BCCa4Si6 in R3, rhombohedral by PBE => mean atomic volume 18.3 Å^3/atom
AsGaIn5N5 in Cm, monoclinic by MACE-MPA-0 (machine-learned potential) => mean atomic volume 17.1 Å^3/atom
MnP-type GePd by SevenNet-l3i5 (machine-learned potential) => mean atomic volume 16.7 Å^3/atom [experiment: volume = 15.75 Å³/atom (diffraction)]
NiPdSi2 in P21/m, monoclinic by PBE => mean atomic volume 13.7 Å^3/atom
ordered Mg0.25Zn0.75O in Pm, monoclinic by WC => mean atomic volume 11.9 Å^3/atom
β-N4Si3 by PET-OMat-S+D3(BJ) (machine-learned potential) => mean atomic volume 10.4 Å^3/atom [experiment: volume = 10.42 Å³/atom (diffraction)]
CdNaSb in Pnma, orthorhombic by MACE-MPA-0 (machine-learned potential) => mean atomic volume 27.5 Å^3/atom
GaBP2 in P3m1 by PBE => mean atomic volume 16.0 Å^3/atom
AlInSe3 in R3c, rhombohedral by PET-OMAD-S (machine-learned potential) => mean atomic volume 22.7 Å^3/atom
N2SiZn in R3m, rhombohedral by PET-OMat-S+D3(BJ) (machine-learned potential) => mean atomic volume 10.5 Å^3/atom
CuNiS2Se2 in P2/m, monoclinic by PBEsol => mean atomic volume 16.6 Å^3/atom
ordered CdSe0.75S0.25 in P-43m, cubic by r2SCAN => mean atomic volume 28.1 Å^3/atom
ordered In0.4Ga0.6As in C2, monoclinic by MACE-MPA-0 (machine-learned potential) => mean atomic volume 26.1 Å^3/atom
4H-SiC in P63mc by r2SCAN => mean atomic volume 10.3 Å^3/atom [experiment: SiC (24-layer polytype, R3m): volume = 10.37 Å³/atom (diffraction)]
ordered B3Al0.5In0.5P2As2 in P1, triclinic by PBEsol => mean atomic volume 14.9 Å^3/atom
MgO6Sr2W in I4/m, tetragonal by SevenNet-0 (machine-learned potential) => mean atomic volume 12.9 Å^3/atom